Compound; Symmetry; System; observed; Functional; Remark; Calculated band gap [eV]
BaCaZnSb2; Cmc21; -; -; HSE06 hybrid DFT; -; 0.58
BaLu2O4; Fd-3m; -; -; GGA-PBEsol; -; 2.79
AlBN2; P-4m2; external pressure of 10 GPa; -; DD-RSH-CAM; -; 5.29
Ga3PAs2; P3m1; +1.5% [0001] uniaxial strain; -; TASK; -; 1.80
RhPt5; Cmmm; biaxially strained by +1.5% in the (010) plane; -; HSE06 hybrid DFT; -; 0.00
Ga2AlP3; P3m1; biaxially strained by -1% in the (0001) plane; -; r²SCAN0; -; 3.03
SnMo4S3Se7; P3m1; -; -; rVV10; -; 0.00
CaSnSe2; R-3m; -; -; HSE06 hybrid DFT; -; 1.43
ordered KMg0.5Zn0.5AuSe2; C222; -; -; r2SCAN meta-GGA; -; 2.05
ScS2; C2/m; -; -; DFT-LDA; -; 1.24
Ir2Cu5; C2/m; -; -; HISS; -; 0.00
Sr6Sb2AsBr3; C2/m; -; -; r²SCAN+D3(BJ); -; 1.53
PdCo8; I4/mmm; (001) biaxial strain, ε_∥ = +3%, ε_⊥ = 0; -; HSEsol; -; 0.00
CdZn3SeTe3; Amm2; -; -; evGW0@r²SCAN; -; 2.05
Cu3PSe4; P-43m; biaxially strained by -1% in the (001) plane; unstrained Cu3PSe4 (Pmn21): band gap 1.35 eV (optical band gap); HSE06 hybrid DFT; doubtful; 0.30
TiV2Cu; F-43m; -; -; HSE06 hybrid DFT; -; 0.00
SrZnAl2O5; C2; -; -; DD-PBE0; -; 5.65
ordered Hg0.75Zn0.25S0.75Se0.25; P3m1; fixed Cd3ZnS3Se cell; -; mTASK; -; 0.63
wurtzite InSb; -; [0001] axis strained by +1.5%, remaining dimensions unchanged; unstrained InSb (ZnS type, F-43m): band gap 0.17 eV (298 K); DFT-LDA; -; 0.00
CsCdClBr2; P21/m; -; -; r2SCAN meta-GGA; -; 3.74
TaPt2; Cmcm; -; -; DFT-LDA; -; 0.00
ordered KYSe1.5S0.5; Cm; -; -; vdW-DF2; -; 2.10
ZrGeO4; Cmmm; -2.25% [100] uniaxial strain; -; DD-r²SCANH; -; 3.89
V2Pd; P4/nmm; external pressure of 4 GPa; -; SCAN; -; 0.00